Calculations on monoclinic GaBr2I [C2/m, no. 12] (pressurized to 2 GPa) with optB88-vdW yield a theoretical E_g of 2.58 eV.
With HSE06, we obtain for monoclinic ordered In1.5Al0.5NAs [Pm, no. 6] a theoretical E_g of 0.00 eV.
With HSE03, we obtain for monoclinic ZnAlGaSe2Te2 [C2, no. 5] a theoretical E_g of 1.99 eV.
With r2SCANh, we obtain for trigonal Pt4TiSSe9 [P3m1, no. 156] a theoretical E_g of 0.28 eV.
With N12-SX, we obtain for cubic Ba2BiTaO6 [Fm-3m] (at 2.5 GPa) a theoretical E_g of 3.86 eV. Experimentally, Ba2BiTaO6 (R-3) has a band gap of 3.2 eV (film, 40 nm, optical absorption).
With HSE06+D3, we obtain for C12H6N2O2S [P21/c] (at 4 GPa) a theoretical E_g of 2.61 eV.
With r²SCAN, we obtain for cubic CsPbCl3 a theoretical E_g of 2.48 eV.
Calculations on orthorhombic Cl [Cmce, no. 64] (pressurized to 3 GPa) with HSE06+D3 yield a theoretical E_g of 4.19 eV.
Calculations on trigonal B5AlP5As [P3m1, no. 156] (-1.5% uniaxial deformation along [11-20]) with PBEsol yield a theoretical E_g of 0.00 eV.
Calculations on tetragonal La2FeAlO6 [P4/mmm, no. 123] with HSE06 yield a theoretical E_g of 2.39 eV.
Calculations on orthorhombic H3GaNF3 [Aem2, no. 39] (+2.25% biaxial strain parallel to (010)) with WC yield a theoretical E_g of 5.42 eV.
Calculations on orthorhombic RbAu2PSe4 [I222, no. 23] with HSE06 (remark: doubtful: two programs disagree under PBEsol) yield a theoretical E_g of 2.24 eV.
Calculations on tetragonal AuGaCl4 [I-4, no. 82] with WC yield a theoretical E_g of 2.21 eV.
Calculations on orthorhombic ordered Cd0.75Mg0.25S0.75Te0.25 [Amm2, no. 38] with WC yield a theoretical E_g of 0.00 eV.
Calculations on cubic Y2C3 [I-43d, no. 220] (pressurized to 16 GPa) with r²SCAN yield a theoretical E_g of 0.00 eV. Experimentally, Y2C3 (Pu2C3 type, I-43d) at ambient pressure has a band gap of 0 eV (a metal, no gap).
Calculations on orthorhombic Cr3B4 [Immm, no. 71] with WC yield a theoretical E_g of 0.00 eV. In experiments on it, the band gap is 0 eV (metallic, no gap).
Calculations on monoclinic C2H6Zn [P21/c, no. 14] with DD-RSH-CAM yield a theoretical E_g of 7.13 eV.
Calculations on Ta2Re [I4/mmm] (on the lattice of Ta2Cr) with HSE12 yield a theoretical E_g of 0.00 eV.
Calculations on Y2Pt3Pd3 [Pmmm] with TPSS yield a theoretical E_g of 0.00 eV.
With r²SCAN, we obtain for CdCrF6 [R-3] a theoretical E_g of 0.71 eV.
With TPSS, we obtain for trigonal Ba2PbTe3 [P-3m1, no. 164] a theoretical E_g of 1.79 eV.
With HSE06, we obtain for IrBiS [P213] a theoretical E_g of 1.47 eV.
Calculations on trigonal ordered Hf0.75Zr0.25Sb0.5As0.5 [P-3m1, no. 164] (P-3m1 chemical order, 20% hetero-pairs) with HSE06 yield a theoretical E_g of 0.00 eV.
With PBEsol, we obtain for tetragonal SrCdTi2N4 [P4mm, no. 99] a theoretical E_g of 0.26 eV.
With HSE06, we obtain for triclinic LaBrClI [P-1, no. 2] a theoretical E_g of 3.99 eV.
Calculations on ZnGeO3 ilmenite (+3% [1-100]/[0001] shear strain) with LDA yield a theoretical E_g of 2.52 eV.
Calculations on tetragonal Pd2Pt2Al [I4/mmm, no. 139] (+3% uniaxial deformation along [100]) with WC yield a theoretical E_g of 0.00 eV.
Calculations on orthorhombic NiCuAg [Imma, no. 74] (pressurized to 4.5 GPa) with HSE06 yield a theoretical E_g of 0.00 eV.
With HSE06, we obtain for monoclinic ordered In0.6Al0.4As0.4Sb0.6 [Cm, no. 8] (+2% biaxial strain parallel to (001)) a theoretical E_g of 0.72 eV.
Calculations on monoclinic Bi2Se3 [P21/m, no. 11] with PBEsol yield a theoretical E_g of 0.78 eV. In the lab, Bi2Se3 (tetradymite, R-3m) shows a band gap of 0.27 eV (298 K).
With PBEsol, we obtain for C54 TiGe2 [Fddd] (+3% uniaxial strain along [100], other dimensions held) a theoretical E_g of 0.00 eV. Experiment gives unstrained TiGe2 (Fddd) a band gap of 0 eV (metallic, no gap).
With DSH, we obtain for Cs2InH5 [P4/mmm] (+1% uniaxial strain along [110]) a theoretical E_g of 3.74 eV.